## NaAlGa (No. 129)
PBEsol results
atomic volume: 21.4 Å³/atom

## Pb3HfZrTiO9 (No. 156), (0001)-plane biaxial strain: +2%
PBEsol results
atomic volume: 13.9 Å³/atom

## PtRu2GaAl2 (No. 65)
PBE results
atomic volume: 13.9 Å³/atom

## SnPb2SeTe2 (No. 44)
SevenNet-0 (machine-learned potential) results
atomic volume: 33.3 Å³/atom

## InAuSb2 (No. 156)
rVV10 results
atomic volume: 33.3 Å³/atom

## Ti2NbVO8 (C2/m), at 3 GPa
LDA results
atomic volume: 10.2 Å³/atom

## ordered Ge1.5Si1.5N4 (No. 6), (001)-plane biaxial strain: -1.6%
PBE results
atomic volume: 11.4 Å³/atom

## WReS6 (No. 123)
PBEsol results
atomic volume: 24.6 Å³/atom

## PbSn4Se5 (I4/mmm), +1.5% uniaxial strain along [100]
vdW-DF-C09 results
atomic volume: 27.8 Å³/atom

## WSSe (No. 8), (100)-plane biaxial strain: +0.8%
PBE+D3(BJ) results
atomic volume: 18.9 Å³/atom

## Cd4HgSe2Te3 (No. 44)
PET-OMAD-S (machine-learned potential) results
atomic volume: 31.8 Å³/atom

## Sr3HfMn2O9 (No. 123)
r2SCAN results
remark: not the ground state
atomic volume: 12.1 Å³/atom

## CdCr2As2O10 (No. 70)
PBE+U results
atomic volume: 12.1 Å³/atom

## Mo6SnS8 (R-3)
GFN1-xTB (tight binding) results
atomic volume: 18.7 Å³/atom
experimental value: volume 18.43 Å³/atom (diffraction)

## cubic CsPbBr3 (Pm-3m), at 2 GPa
PET-OMat-S (machine-learned potential) results
atomic volume: 39.7 Å³/atom
experimental value: CsPbBr3 (Pm-3m) at ambient pressure: volume 40.45 Å³/atom (diffraction)

## MgZrAgTl (No. 216)
LDA results
atomic volume: 19.6 Å³/atom

## Tl4MnO4 (P-1)
PBE+U results
atomic volume: 20.3 Å³/atom

## InGaAl2Sb4 (P1), Cm order with 46% unlike pairs
PBEsol results
atomic volume: 30.4 Å³/atom

## Sn7Si (P3m1)
PBEsol results
atomic volume: 32.8 Å³/atom

## MgHgH3F (No. 38), at a pressure of 8 GPa
PW91 results
atomic volume: 10.6 Å³/atom

## ThGe2 (I41/amd), -1.5% biaxial strain in the (001) plane
r2SCAN results
atomic volume: 22.6 Å³/atom

## V2AlC MAX phase (P63/mmc), +2.4% uniaxial strain along [11-20]
PBEsol results
atomic volume: 11.9 Å³/atom

## CdZn2O3 (No. 8), -1.5% uniaxial deformation along [100]
CHGNet 0.3.0 (machine-learned potential) results
atomic volume: 13.8 Å³/atom

## Ga3ScAl2N6 (No. 157)
LAK results
atomic volume: 11.8 Å³/atom

## MgTaO3 (Pm-3m)
PBE results
atomic volume: 12.7 Å³/atom

## MgMnGe (No. 129)
PBE results
atomic volume: 16.4 Å³/atom
experimental value: volume 17.14 Å³/atom (diffraction)

## CoAu2CuSn4 (No. 10)
PBEsol results
atomic volume: 19.5 Å³/atom

## PbZnTe2 (R3m)
r2SCAN results
atomic volume: 36.9 Å³/atom

## KSrWNbO6 (No. 216)
PBE results
atomic volume: 13.0 Å³/atom

## Rb4CuPBr3 (No. 187), at a pressure of 0.5 GPa
MACE-MPA-0 (machine-learned potential) results
atomic volume: 41.0 Å³/atom

## VCuBr2F (No. 10), at a pressure of 5 GPa
LDA results
atomic volume: 17.4 Å³/atom

## BaCuP (P63/mmc)
LDA results
atomic volume: 22.1 Å³/atom